Simulation summary

D023 Al3Hf [I4/mmm], +1% (110) biaxial strain; PET-OMat-S (machine-learned potential); cell volume per atom 17.4 A^3/atom
PbZrN2 [P3m1]; PBE+D3(BJ); cell volume per atom 19.6 A^3/atom
Ag [Fm-3m], at 9 GPa; EAM (force field); cell volume per atom 15.9 A^3/atom; vs measured: Ag (Fm-3m) at ambient pressure: volume 17.05 Å³/atom (293 K, diffraction)
cubic Zn5Fe2Li6 [I-43m]; DFT (PBE); cell volume per atom 14.6 A^3/atom
body-centered cubic V; r2SCAN meta-GGA; cell volume per atom 13.5 A^3/atom; vs measured: volume 13.78 Å³/atom (diffraction)
trigonal ordered WS1.5Se0.5 [P3m1]; PET-OMat-S+D3(BJ) (machine-learned potential); cell volume per atom 18.2 A^3/atom
Ag2CO3 [C2/m]; PBE+D3 (remark: doubtful: it relaxed to a cell whose proportions differ from the given one's by over 8%); cell volume per atom 13.2 A^3/atom; vs measured: Ag2CO3 (P21/m): volume 12.57 Å³/atom (diffraction)
orthorhombic ordered Hf0.75Zr0.25Se2 [Amm2], -1% (001) biaxial strain; DFT (PBEsol); cell volume per atom 22.7 A^3/atom